crystal & symmetry & system & theory & remark & result & measured \\
\hline
Pt$_2$AgAu$_5$ & I4/mmm & -3% uniaxial strain along [110], other dimensions held & PET-OMAD-S (machine-learned potential) & - & lowest Γ-point phonon frequency excluding acoustic modes (imaginary reported as negative) 71.17 1/cm & - \\
BaSrAg$_2$P$_2$ & P$\bar{3}$m1 & - & hybrid DFT (HSE06) & - & calculated E$_g$^dir 0.998 eV & - \\
MnIr$_2$Al & Fm$\bar{3}$m & on the lattice of MnCo2Al & hybrid DFT (HSE06) & without LO-TO splitting & highest Γ-point phonon frequency 327 1/cm & - \\
YWN$_3$ & Pm & - & DFT (r2SCAN) & - & length of lattice vector a 4.050 Å; lattice parameter b 3.623 Å; cell parameter along the c axis 5.571 Å; calculated density 6.839 g/cm^3; average nearest-neighbor distance 1.950 Å; cell angle beta (conventional cell) 110.8 deg & - \\
Ge4S5Se3 & Pm & - & rVV10 & without LO-TO splitting & highest Γ-point phonon frequency 344 1/cm & - \\
Sr$_2$KTl$_3$O$_4$ & Cm & - & rVV10 & - & bulk elastic modulus 37 GPa & - \\
RbAlTe$_2$ & C2/c & - & DFT-PBEsol & without LO-TO splitting & highest Γ-point phonon frequency 352 1/cm & - \\
BaSrSi & F$\bar{4}$3m & - & DFT-PBEsol & doubtful: the gap is so narrow that the bands may be crossed or inverted & calculated band-gap energy 0.1 eV & - \\
Zr$_3$ScAu$_4$ & I4mm & - & HISS+SOC & - & D(E) averaged from about 0.2 eV below to about 0.2 eV above E$_F$ 0.475 states/eV per atom & - \\
ScAlN$_2$ & P$\bar{4}$m2 & +2% biaxial strain in the (110) plane & hybrid DFT (HSE06) & - & calculated band-gap energy 3.4 eV & - \\
RbO & Immm & - & DFT (r2SCAN) & - & mean atomic volume 22 Å³ per atom & - \\
InGaS2 & P21/m & - & DFT (LDA) & - & heat of formation -0.5 eV/atom & - \\
ZrClBr2 & Ama2 & - & r2SCAN+rVV10 & doubtful: it includes the strain energy of another functional's geometry & heat of formation -1.9 eV/atom & - \\
Ti2ZnN & P63/mmc & -2.4% uniaxial strain along [1-100] & hybrid DFT (HSE06) & - & calculated band-gap energy 0.0 eV & - \\
Cu$_2$GaBS$_4$ & I$\bar{4}$2m & - & DFT-PBEsol & - & lowest Γ-point phonon frequency excluding acoustic modes (imaginary reported as negative) 97.34 1/cm & - \\
rutile TaO2 & P42/mnm & - & hybrid DFT (HSE06) & - & calculated band-gap energy 0.0 eV & TaO2 (P42/mnm): band gap = 0.3 eV (film, spectroscopic ellipsometry) \\
TiNb$_4$ & C2/m & - & PET-OMat-S (machine-learned potential) & - & mean atomic volume 18 Å³ per atom & - \\
LaAuGa$_6$ & P4/mmm & at 5 GPa & HSE12s & - & lowest Γ-point phonon frequency excluding acoustic modes (imaginary reported as negative) 46.42 1/cm & - \\
In$_5$N$_2$PAs$_2$ & R3m & +1.6% biaxial strain in the (0001) plane & DFT-PBEsol & - & D(E) averaged from about 0.2 eV below to about 0.2 eV above E$_F$ 0.089 states/eV per atom; E$_{strained}$ − E$_{unstrained}$ 4.575 meV/atom; average in-plane normal stress (+ tensile, − compressive) 1.976 GPa & - \\
TaRu$_2$Cu & I$\bar{4}$m2 & - & r2SCAN-L & - & calculated band-gap energy 0.0 eV & - \\
TaS$_2$F & Imma & - & DFT-PBEsol & - & mean atomic volume 23 Å³ per atom & - \\
PtAu2 & P-3m1 & - & vdW-DF3-opt1 & - & D(E) averaged from about 0.2 eV below to about 0.2 eV above E$_F$ 0.408 states/eV per atom; mean magnitude of the group velocity on the Fermi surface 8.294 10⁵ m/s & - \\
In6AlAs6Sb & R3m & at 1 GPa & DFT (r2SCAN) & - & lowest Γ-point phonon frequency excluding acoustic modes (imaginary reported as negative) 24.35 1/cm & - \\
KAgTiF$_6$ & P312 & on the lattice of KAgZrF6 & DFT (LDA) & - & calculated E$_g$^dir 2.679 eV & - \\
K3Cd2Cl7 & I4/mmm & - & hybrid DFT (HSE06) & - & calculated band-gap energy 3.9 eV & - \\
CuAu-ordered GaAlAs2 & P-4m2 & at 8 GPa & DD-PBE0 & - & calculated band-gap energy 1.8 eV & - \\
wurtzite GaP & P6$_3$mc & +1.5% biaxial strain in the (11-20) plane & DFT (r2SCAN) & without LO-TO splitting & highest Γ-point phonon frequency 361 1/cm & unstrained GaP (zinc blende, F-43m): highest zone-centre phonon = 367.3 cm⁻¹ (300 K, Raman scattering) \\
Ti$_2$CuAl$_2$ & I4mm & - & DFT-PBEsol & - & D(E) averaged from about 0.4 eV below to about 0.4 eV above E$_F$ 0.708 states/eV per atom; highest phonon frequency at q = 0 for the cell used in the calculation 343.5 1/cm & - \\
HfIrCuSn & I$\bar{4}$m2 & - & PET-OMAD-S (machine-learned potential) & - & mean atomic volume 16 Å³ per atom & - \\
Rb$_2$KInI$_2$Br$_2$ & P2/m & - & DFT-PBEsol & doubtful & directionally averaged hole effective mass (harmonic mean) 1.238 m_e & - \\
WCoCu & Imm2 & - & hybrid DFT (HSE06) & - & calculated band-gap energy 0.0 eV & - \\
WNiB & Cmcm & on the lattice of TaNiB & DFT-PBEsol & - & calculated band-gap energy 0.0 eV & - \\